DFT results

monoclinic AgPS₃ (C2/m), (110) slab, 22.6 Å thick
functional: vdW-DF-cx
remark: doubtful: it includes the strain energy of another functional's geometry
specific surface energy: 0.20 J m⁻²

trigonal PbGeSi₄ (P3m1), (112̄0) slab, 4.1 Å thick
functional: GGA-PBE
near-Fermi-level density of states (DOS, window half-width ≈ 0.2 eV): 0.531 states/eV per atom

orthorhombic MoGe₂ (Pnma), (001) slab, 4.3 Å thick
functional: GGA-PBEsol
vacuum work function: 4.12 eV

rhombohedral TaNaO₃ (R3̄)
functional: r²SCAN+D3(BJ)
E_f: -2.89 eV atom⁻¹
experiment: TaNaO3 (orthorhombic perovskite, Pnma): formation enthalpy -1378 kJ/mol (powder, 298 K, oxide melt solution calorimetry with thermochemical cycle)

NdMn6Si5Ge (P6mm)
functional: MACE-MPA-0 (machine-learned potential)
vt (polycrystal): 3.428 km/s
θD from elastic constants: 471.3 K

Ti2SiGe (C2/m), (100) surface, 4.3 Å film
functional: GGA-PBEsol
near-Fermi-level density of states (DOS, window half-width ≈ 0.2 eV): 0.566 states/eV per atom

monoclinic MoTiZnO₆ (Cm)
functional: GGA-PBE
remark: doubtful: it includes the strain energy of another functional's geometry
E_f: -2.10 eV atom⁻¹

3R-WS₂
functional: PBE+rVV10L
directionally averaged hole effective mass (harmonic mean): 0.672 mₑ
experiment: WS2 (single layer, P63/mmc): hole mass 0.4 m_e (monolayer, film, 110 K, ARPES)

trigonal GaAl₅Sb₂As₄ (P3m1)
functional: r²SCAN+D3(BJ)
electron effective mass: 0.11 mₑ

monoclinic ReMoS₂Se₂ (P2₁/m), two-dimensional crystal, thickness 1 layer
functional: LDA
remark: doubtful: it includes the strain energy of another functional's geometry
E_f: -0.58 eV atom⁻¹

monoclinic Ga₃AsPN (P2₁)
functional: LDA
excess enthalpy over a mechanical mixture of Cmc21 Ga₃P₂N and Cmc21 Ga₃As₂N: 2.054 meV per atom

hexagonal Al₉Fe₂Ba (P6/mmm), gallium substitutional on iron (Ga(Fe)), 1 out of 4
functional: LDA
remark: doubtful: it includes the strain energy of another functional's geometry
substitution energy: 1.94 eV

hexagonal YN (P6₃/mmc), oxygen substitutional on nitrogen (O(N)), 1 out of 24
functional: r²SCAN
substitution energy: -2.85 eV

hexagonal GaPtY (P6̄2m), (101̄0) slab, 6.3 Å thick
functional: r²SCAN
vacuum work function: 3.07 eV

tetragonal RhLaSi₃ (I4mm)
functional: GGA-PBE
near-Fermi-level density of states (DOS, window half-width ≈ 0.2 eV): 0.361 states/eV per atom

ilmenite-type MgSiO₃
functional: LDA
theoretical band-gap energy: 6.36 eV
experiment: MgSiO3 (enstatite, Pbca): band gap 8.8 eV (300 K, normal-incidence specular reflectance)

monoclinic Zr₂BiNaO₆ (C2/m)
functional: PBE0
theoretical band-gap energy: 5.08 eV

monoclinic SnGeSi (C2/m)
functional: PET-MAD-S 1.6 (machine-learned potential)
mean atomic volume: 25.5 A^3/atom

cubic SnFeRu₂ (Fm3̄m)
functional: GGA-PBEsol
E_f: 0.02 eV atom⁻¹

trigonal SnSSe (P3m1), neutral vacant selenium site (Va(Se)) (site 1 of 2), calculated in a cell of 24 atoms
functional: rev-vdW-DF2
theoretical ε(lowest unoccupied) − ε(highest occupied): 0.000 eV

monoclinic Nb₂Ta₄AsPC₄ (Cm)
functional: PET-OMAD-S (machine-learned potential)
E_f: -0.22 eV atom⁻¹

rhombohedral TiSiC₂ (R3m), (112̄0) slab, 9.5 Å thick
functional: HSE
theoretical minimum direct energy gap: 1.801 eV

alpha-GeTe (R3m), (112̄0) slab, 8.3 Å thick
functional: RPBE
VBM depth below vacuum: 4.30 eV

monoclinic Li₄SiGeO₆ (Cm), (010) slab, 14.2 Å thick
functional: WC
remark: doubtful: it includes the strain energy of another functional's geometry
specific surface energy: 0.71 J m⁻²

GeO₂, (0001) surface slab, approximately 10 Å thick, with Se on the outermost O sites
functional: LDA
electron affinity: 5.54 eV

InBNSb (R3m), neutral Sb-on-In antisite, 28-atom cell, from the pure elements
functional: GGA-PBEsol
defect formation enthalpy ΔHf: 1.86 eV

Mg2PtO4 (Imma), neutral O vacancy (next to 3 Mg and 1 Pt), 28-atom cell, from the pure elements
functional: LDA
defect formation enthalpy ΔHf: 4.40 eV

monoclinic W₂ZnMgO₈ (P2), molybdenum substitutional on tungsten (Mo(W)) (site 2 of 2), 1 out of 4
functional: GGA-PBEsol
a: 4.681 Å
lattice parameter b: 5.696 Å
c: 4.919 Å
avg. dopant–NN distance (6 neighbors): 1.943 Å
atomic volume change ΔΩ/Ω0: -0.289 %

tetragonal AlGa₂PAs₂ (I4̄m2), (100) slab, 7.9 Å thick
functional: GGA-PBE
remark: doubtful: it includes the strain energy of another functional's geometry
specific surface energy: 0.69 J m⁻²

orthorhombic VScB₂ (Pmn2₁), (100) slab, 6.1 Å thick
functional: PET-OMAD-S (machine-learned potential)
specific surface energy: 2.78 J m⁻²

monoclinic As₂S₃ (C2/m)
functional: PBE+D3(BJ)
a: 12.85 Å
lattice parameter b: 3.576 Å
c: 8.961 Å

tetragonal TiZrHf₂O₈ (I4̄2m), neutral vacant hafnium site (Va(Hf)), calculated in a cell of 24 atoms
functional: r²SCAN
average outward displacement of the defect's nearest neighbors: 0.336 Å
maximum host-atom displacement Δr_max: 0.814 Å